Computed values

compound  space group  case  theory  remark  result  measured
MoMn  P4/nmm  on the lattice of MnCr  PBEsol  -  calculated VBM–CBM gap 0.00 eV  -
Pt2MnHf  P4/mmm  -  RPA@PBEsol  doubtful: it includes the strain energy of another functional's geometry  E_f -0.85 eV per atom  -
BiIn2Ni2Co2Sb  Pm  -  PET-OMat-S (machine-learned potential)  -  volume per atom 17.8 Å³/atom  -
C4H4Cl2  P-1  at 3 GPa  rVV10  -  average electron effective mass 0.87 m0  -
Pd2CeCaAs2  Pmma  -  MACE-MPA-0 (machine-learned potential)  -  energy per atom referenced to the P-3m1 atomic arrangement 22.14 meV/atom  -
TlScS2O8  P-3m1  -  PBEsol  doubtful  mh* (harmonic average over directions) 2.963 m0  -
C6H14N8NiO2  P2_1/c  -  r²SCAN+rVV10  -  volume per atom 8.5 Å³/atom  volume = 8.97 Å³/atom (100 K, diffraction)
Ag5TaMg4  P4/mmm  -  LDA  -  volume per atom 16.7 Å³/atom  -
Ga2PdCo2IrMn2  P-4m2  at 2 GPa  PBEsol  -  volume per atom 12.6 Å³/atom  -
Ga2CaSr2As4  C2/m  -2.4% biaxial strain in the (001) plane  r2SCAN  -  volume per atom 24.5 Å³/atom  -
Ni3Cu  Pmmn  -  r2SCAN  -  bulk modulus B0 204 GPa  -
Zn2Sn2Se3Te  P4mm  -  HSE06  -  calculated VBM–CBM gap 0.00 eV  -
Sn2As2Se5  P-3m1  -  MACE-MPA-0+D3(BJ) (machine-learned potential)  -  bulk modulus B0 38 GPa  -
NbZrC  P-3m1  at 10 GPa  r²SCAN+rVV10  -  average DOS within approximately ±0.4 eV of the Fermi level 0.635 states/eV per atom  -
calcium hydride fluoride  Pmmn  -  PBEsol  -  volume per atom 13.2 Å³/atom  -
Cs2YbBrCl3  Cmmm  -  mTASK  doubtful  mh* (harmonic average over directions) 4.500 m0  -
Fe2Rb6O5  Cm  -  HSE06  -  calculated VBM–CBM gap 2.55 eV  -
TaRu  P4/mmm  at 8 GPa  MS-B86bl  -  average DOS within approximately ±0.2 eV of the Fermi level 0.937 states/eV per atom; mean carrier speed at the Fermi energy 5.226 10⁵ m/s  -
Ir3AlB  R-3m  -  MACE-MPA-0 (machine-learned potential)  -  shear modulus (VRH average) 97.12 GPa; Hill-averaged Young's modulus 255.1 GPa; elastic stiffness c11 429.7 GPa; elastic stiffness c12 193.1 GPa; elastic stiffness c13 112.2 GPa; elastic stiffness c33 376.3 GPa  -
dichromium phosphide  Fm-3m  -  HSE06  -  average DOS within approximately ±0.4 eV of the Fermi level 0.426 states/eV per atom; spin polarization P close to the Fermi level -12.88 %; largest atomic spin magnetic moment 3.343 μ_B  -
Zn2HgMgTe4  R3m  -  HSE06  -  calculated VBM–CBM gap 1.32 eV  -
Nb2NiSe6  C2/m  -  LDA  -  calculated VBM–CBM gap 0.00 eV  -
YZrGe  P4/nmm  -  MACE-MPA-0 (machine-learned potential)  -  volume per atom 23.2 Å³/atom  -
Ni2PtAl3  P3m1  -  r2SCAN  -  E_f -0.37 eV per atom  -